Crystal & Symmetry & System & observed & Functional & Remark & Calculated band gap Eg [eV] \\
\hline
La2IrNi2 & Immm & - & - & DFT-PBEsol & - & 0.00 \\
PtTe & R-3m & - & band gap = 0 eV (a metal, no gap) & vdW-DF3-opt1 & - & 0.00 \\
BiAlO3 & R-3 & - & - & DFT-PBEsol & - & 2.93 \\
InGa3P3As & Amm2 & -0.5% uniaxial strain along [001] & - & DFT-HSE06 & - & 1.74 \\
AuAg2In & I4/mmm & - & - & HISS & - & 0.00 \\
CuC4N2H4Cl2 & C2/m & at 6 GPa & - & PBEsol+DMFT & - & 1.52 \\
TiWPtAl3 & Amm2 & -3% uniaxial strain along [010], other dimensions held & - & DFT-HSE06 & - & 0.00 \\
RbScO2 & P4/nmm & - & - & DFT-HSE06 & - & 5.13 \\
ordered Cd0.75Zn0.25S0.5Te0.5 & P3m1 & at 6 GPa & - & optB88-vdW+U & doubtful: the gap is so narrow that the bands may be crossed or inverted & 0.08 \\
Cu2AlBSe4 & I-4 & - & - & DFT-r2SCAN & - & 1.83 \\
Ni2AuSn2 & P3m1 & at 3 GPa & - & HSE12 & - & 0.00 \\
Rb2LiRhF6 & Fm-3m & - & - & DFT-r2SCAN & - & 2.51 \\